Simulation summary

ordered Ga₀.₈Al₀.₂P₀.₄As₀.₆ (space group Imm2) (+1.2% isotropic strain within the (010) plane) was studied in PBEsol, where its calculated Eg^dir equals 0.885 eV.

Within CAM-B3LYP+SOC, C₁₂H₁₆CdN₂S₈ (space group C2/m) is found to have a calculated Eg^dir of 5.241 eV.

TlI-type tin monosulfide (uniaxial [010] strain of -0.8%) was studied in rev-vdW-DF2, where its calculated Eg^dir equals 0.584 eV. Experimentally, unstrained SnS (orthorhombic layered, Pnma) has a smallest direct gap of 1.33 eV (single crystal, 300 K, spectroscopic ellipsometry).

Within HSE12s, S (sulfur) (space group P2₁/c) (at a pressure of 6 GPa) is found to have a calculated Eg^dir of 2.851 eV.

Within r2SCAN, Sr₂GeO₄ (strontium orthogermanate) (space group Fddd) is found to have a calculated Eg^dir of 4.225 eV.

Within PBEsol+D3(BJ), AlGaZnS₄ (space group I4̄) (-1.2% isotropic strain within the (001) plane) is found to have a calculated Eg^dir of 2.848 eV.

Within PBE0, HfSiO₄ (hafnium silicate) (space group Cmmm) is found to have a calculated Eg^dir of 4.266 eV.

Mg₆Te₅Se (space group C2/m) was studied in TPSSh, where its calculated Eg^dir equals 1.263 eV.